formula  space group  case  functional  result  measured
orthorhombic Ba1 O6 Pb1 Ti2  #38  -  GGA-PBEsol  lattice constant a 7.845 Å; b-axis lattice constant 5.620 Å; c lattice constant 5.673 Å; crystal density 7.121 g/cm³; mean distance to the closest neighbouring atom 2.031 Å; min. Ti–1NN distance 1.859 Å  -
orthorhombic O6 Pb2 Sn1 Zr1  #25  biaxial ε∥ = -1%, (001) plane  HSE06 hybrid DFT  lattice constant a 4.085 Å; b-axis lattice constant 5.747 Å; c lattice constant 5.952 Å; crystal density 8.559 g/cm³; mean distance to the closest neighbouring atom 2.093 Å; min. Sn–1NN distance 2.006 Å  -
tetragonal Co4 Ti5 W1  #123  pressurized to 10 GPa  r2SCAN meta-GGA  lattice constant a 2.984 Å; c lattice constant 14.49 Å; crystal density 8.480 g/cm³; mean distance to the closest neighbouring atom 2.542 Å; min. Ti–1NN distance 2.505 Å; longest Ti–neighbour distance in the first coordination sphere 3.186 Å  -
hexagonal Co1 Cu1 S2  #194  -  GGA-PBEsol  lattice constant a 3.314 Å; c lattice constant 13.05 Å; crystal density 4.991 g/cm³; mean distance to the closest neighbouring atom 2.158 Å  -
orthorhombic Ge1 Mg1 Pb2 Te4  #65  pressurized to 2 GPa  r2SCAN meta-GGA  lattice constant a 8.778 Å; b-axis lattice constant 12.40 Å; c lattice constant 4.405 Å; crystal density 7.079 g/cm³; mean distance to the closest neighbouring atom 3.086 Å; min. Pb–1NN distance 3.099 Å  -
tetragonal Al4 Ce1 Ga2 Ir1  #123  pressurized to 6 GPa  r2SCAN meta-GGA  lattice constant a 4.151 Å; c lattice constant 8.057 Å; crystal density 6.933 g/cm³; mean distance to the closest neighbouring atom 2.529 Å; min. Ce–1NN distance 3.158 Å; longest Ce–neighbour distance in the first coordination sphere 3.381 Å  -
trigonal C1 Ge2 Si5  #156  -  r2SCAN meta-GGA  lattice constant a 3.692 Å; c lattice constant 12.30 Å; crystal density 3.405 g/cm³; mean distance to the closest neighbouring atom 2.199 Å; min. C–1NN distance 1.919 Å; longest C–neighbour distance in the first coordination sphere 1.919 Å  -
monoclinic La1 O4 Sr1  #8  -  r2SCAN meta-GGA  lattice constant a 6.995 Å; b-axis lattice constant 4.094 Å; c lattice constant 6.812 Å; crystal density 4.982 g/cm³; mean distance to the closest neighbouring atom 2.019 Å  -
Ni2Se  Cmcm  -2% uniaxial strain along [001]  r2SCAN+rVV10  lattice constant a 3.536 Å; b-axis lattice constant 14.63 Å; c lattice constant 3.510 Å; crystal density 7.185 g/cm³; mean distance to the closest neighbouring atom 2.291 Å; min. Ni–1NN distance 2.286 Å  -
monoclinic Au1 Fe1 Sb4  #10  biaxial ε∥ = +1.5%, (001) plane  r2SCAN meta-GGA  lattice constant a 5.459 Å; b-axis lattice constant 3.974 Å; c lattice constant 6.489 Å; crystal density 8.728 g/cm³; mean distance to the closest neighbouring atom 2.553 Å; min. Fe–1NN distance 2.451 Å  -
ZrTa5B6  C2/m  -  r2SCAN meta-GGA  lattice constant a 10.87 Å; b-axis lattice constant 3.275 Å; c lattice constant 9.265 Å; crystal density 11.80 g/cm³; mean distance to the closest neighbouring atom 2.293 Å; β (conventional cell) 115.2 deg  -
C2H12Ga2N2  P21/c  at 2 GPa  r2SCAN+D3(BJ)  lattice constant a 4.832 Å; b-axis lattice constant 6.913 Å; c lattice constant 9.805 Å; crystal density 2.278 g/cm³; mean distance to the closest neighbouring atom 1.225 Å; min. Ga–1NN distance 1.558 Å  -
orthorhombic Cu₂GeS₃ (copper germanium sulfide)  #44  biaxial ε∥ = +3%, (100) plane  r2SCAN meta-GGA  lattice constant a 3.653 Å; b-axis lattice constant 11.44 Å; c lattice constant 5.435 Å; crystal density 4.328 g/cm³; mean distance to the closest neighbouring atom 2.275 Å; min. Ge–1NN distance 2.233 Å  unstrained Cu2GeS3 (α, tetragonal): density 4.46 g/cm³ (experimental)
TaVCo2  P21/m  at 12 GPa  r2SCAN meta-GGA  lattice constant a 4.882 Å; b-axis lattice constant 4.167 Å; c lattice constant 5.263 Å; crystal density 11.92 g/cm³; mean distance to the closest neighbouring atom 2.387 Å; min. Ta–1NN distance 2.452 Å  -
ScPd4ZnGa2  P4/mmm  P4/mmm order with 67% unlike pairs  r2SCAN meta-GGA  lattice constant a 4.459 Å; c lattice constant 6.077 Å; crystal density 9.284 g/cm³; mean distance to the closest neighbouring atom 2.678 Å  -
orthorhombic Ag5 Cu3  #38  uniaxial strain ε = +0.8% along [010]  r2SCAN meta-GGA  lattice constant a 2.867 Å; b-axis lattice constant 5.819 Å; c lattice constant 14.57 Å; crystal density 9.974 g/cm³; mean distance to the closest neighbouring atom 2.625 Å; min. Ag–1NN distance 2.643 Å  -
tetragonal Bi1 Ca1 P1 Sr2  #123  pressurized to 6 GPa  HSE06 hybrid DFT  lattice constant a 5.499 Å; c lattice constant 5.202 Å; crystal density 4.806 g/cm³; mean distance to the closest neighbouring atom 2.897 Å; min. Ca–1NN distance 2.601 Å; longest Ca–neighbour distance in the first coordination sphere 2.601 Å  -
triclinic C₆H₁₀Br₂HgN₂S₄  #2  -  HSE06+D3  lattice constant a 7.698 Å; b-axis lattice constant 8.995 Å; c lattice constant 11.09 Å; crystal density 2.757 g/cm³; mean distance to the closest neighbouring atom 1.351 Å; min. H–1NN distance 1.022 Å  a = 7.623, b = 8.951, c = 10.914 Å (293 K, X-ray diffraction, on the paper's own axes)
rhombohedral Co3 Ni3 Ru2 Ta2 Ti2  #160  -  r2SCAN meta-GGA  lattice constant a 4.722 Å; c lattice constant 24.26 Å; crystal density 10.77 g/cm³; mean distance to the closest neighbouring atom 2.502 Å  -
cubic Cu1 Te8 V4  #216  -  r2SCAN meta-GGA  lattice constant a 10.98 Å; crystal density 6.454 g/cm³; mean distance to the closest neighbouring atom 2.622 Å  -
Cu3Au-type Pd₃Sn  -  biaxial ε∥ = +3%, (111) plane  r2SCAN meta-GGA  lattice constant a 4.054 Å; crystal density 10.93 g/cm³; mean distance to the closest neighbouring atom 2.814 Å; min. Sn–1NN distance 2.814 Å; longest Sn–neighbour distance in the first coordination sphere 2.919 Å; strain component in the direction normal to (111) -2.603 %  unstrained Pd3Sn (L1_2, Pm-3m): a = 3.976 Å
monoclinic Cd6 S2 Se1 Te3  #8  biaxial ε∥ = +2%, (001) plane  r2SCAN meta-GGA  lattice constant a 14.98 Å; b-axis lattice constant 4.531 Å; c lattice constant 12.10 Å; crystal density 5.352 g/cm³; mean distance to the closest neighbouring atom 2.667 Å; min. Te–1NN distance 2.795 Å  -
trigonal Cr1 Cs2 H6 Li1  #164  FM  r2SCAN meta-GGA  lattice constant a 6.260 Å; c lattice constant 4.996 Å; crystal density 3.240 g/cm³; mean distance to the closest neighbouring atom 2.055 Å  -
α-MoO3  Pnma  +0.8% biaxial strain in the (100) plane  r2SCAN+rVV10  lattice constant a 13.53 Å; b-axis lattice constant 3.717 Å; c lattice constant 3.934 Å; crystal density 4.832 g/cm³; mean distance to the closest neighbouring atom 1.762 Å; min. O–1NN distance 1.675 Å  MoO3 (Pnma): a = 13.864, b = 3.698, c = 3.958 Å (powder X-ray diffraction, on the paper's own axes); unstrained MoO3 (orthorhombic, Pnma): density 4.69 g/cm³